First-principles data

Task: estimate the PET-OMat-S (machine-learned potential) result for orthorhombic Al4NAs3 [Pmm2] (at the lattice parameters of Ga4NAs3) (remark: without LO-TO splitting).
Answer: highest zone-center phonon 584 cm⁻¹

Task: estimate the PBEsol result for tetragonal AgCuAl2Se4 [I-4] (remark: without LO-TO splitting).
Answer: highest zone-center phonon 361 cm⁻¹

Task: estimate the MACE-MPA-0 (machine-learned potential) result for Ba3SrTa2Se9 [P-3m1] (remark: without LO-TO splitting).
Answer: highest zone-center phonon 254 cm⁻¹

Q: What does PBEsol give for Zn2Cd2Se2TeS [P1] (remark: without LO-TO splitting)?
A: The highest zone-center phonon is 290 cm⁻¹.

Task: estimate the r2SCAN result for tetragonal EuPtSn2Si [I4mm] (remark: without LO-TO splitting).
Answer: highest zone-center phonon 372 cm⁻¹

Task: estimate the MEAM (force field) result for B19 VPt (remark: without LO-TO splitting).
Answer: highest zone-center phonon 334 cm⁻¹

Q: What does r²SCAN+D3(BJ)-ATM give for calcia (CaO) (ε_biax = +1.6% in the (111) plane) (remark: without LO-TO splitting)?
A: The highest zone-center phonon is 275 cm⁻¹.
When unstrained CaO (Fm-3m) is measured, the highest zone-centre phonon is 295 cm⁻¹ (infrared dielectric response).

Task: estimate the SevenNet-0 (machine-learned potential) result for rhombohedral YScO2 [R-3m] (under 12 GPa pressure) (remark: without LO-TO splitting).
Answer: highest zone-center phonon 689 cm⁻¹

Q: What does SevenNet-0 (machine-learned potential) give for CaNi3 [R-3m] (remark: without LO-TO splitting)?
A: The highest zone-center phonon is 252 cm⁻¹.

Task: estimate the PET-MAD-S 1.6 (machine-learned potential) result for Mo2RuAl9 [P312] (remark: without LO-TO splitting).
Answer: highest zone-center phonon 381 cm⁻¹

Q: What does PBEsol give for cubic K2SnNbO6 [Fm-3m] (remark: without LO-TO splitting)?
A: The highest zone-center phonon is 816 cm⁻¹.

Task: estimate the PBEsol result for tetragonal SrAuPdSi2 [I-4m2] (remark: without LO-TO splitting).
Answer: highest zone-center phonon 359 cm⁻¹

Task: estimate the HSE06 result for orthorhombic ordered MgSn0.5Ge0.5N2 [Pmn21] (remark: without LO-TO splitting).
Answer: highest zone-center phonon 748 cm⁻¹

Task: estimate the PBEsol result for LiLa2NbO6 [P21/c] (remark: without LO-TO splitting).
Answer: highest zone-center phonon 706 cm⁻¹

Task: estimate the PBEsol result for InSbO3 [R3m] (at 6 GPa) (remark: without LO-TO splitting).
Answer: highest zone-center phonon 708 cm⁻¹

Q: What does HSE06 give for InAl5As3Sb3 [P3m1] (-1.5% biaxial strain in the (11-20) plane, other dimensions held) (remark: without LO-TO splitting)?
A: The highest zone-center phonon is 389 cm⁻¹.